Computed values

Ti$_4$NiZn in P4/mmm by GGA-PBEsol => elastic stiffness coefficient c$_{33}$ 151.3 GPa, elastic stiffness coefficient c$_{44}$ 88.18 GPa, Poisson's ratio ν$_H$ in the Hill approximation 0.323, aggregate compressional wave velocity V$_P$ 5.979 km/s, v$_t$ (polycrystal) 3.060 km/s, Debye temperature Θ$_D$ from the average sound velocity 414.8 K
WPtAl in I$\bar{4}$m2, Cd$_{Al}$ (next to 6 Pt and 6 W), 1-in-8 replacement by HSE => DOS near E$_F$ (about ±0.4 eV) 0.363 states/eV per atom
NiSe$_2$V$_2$O$_{10}$ in P$\bar{1}$ by LDA => calculated largest spacing between adjacent energy levels near the Fermi level 0.482 eV, calculated energy separation between the highest filled and lowest empty states 0.482 eV
ScPt$_2$Si in Cmcm, (110) face, 6.9 Å thick film by r²SCAN => E$_{surf}$ 2.03 J m⁻²
Zr4Al in I4/m by GGA-PBEsol => volume 20.9 A^3/atom
TiIrSi in Pnma, Hf$_{Ti}$, x_Hf = 25% by r²SCAN => DOS near E$_F$ (about ±0.4 eV) 0.572 states/eV per atom
ordered In$_{0.8}$Al$_{0.2}$P in I$\bar{4}$m2, (100) face, 6.1 Å thick film by HSEsol => calculated E$_g$ (direct) 1.444 eV; vs measured: In0.8Al0.2P (P63mc): band gap = 1.8 eV (nanostructure, 300 K, broad cathodoluminescence peak assigned to the shell)
Mn$_7$AsP$_3$ in P$\bar{6}$m2 by r²SCAN => volume 13.1 A^3/atom